crystal, symmetry, theory, volume [Å³ per atom], observed
L12 TiRh3, -, SCAN, 13.9, volume 13.96 Å³/atom (diffraction)
LaGeAl3, I4mm, OFR2, 20.3, -
rhombohedral Cd4ZnS4Se, No. 160, GGA-PBEsol, 24.2, -
monoclinic SrInBi2, No. 12, PET-MAD-S 1.6 (machine-learned potential), 31.2, -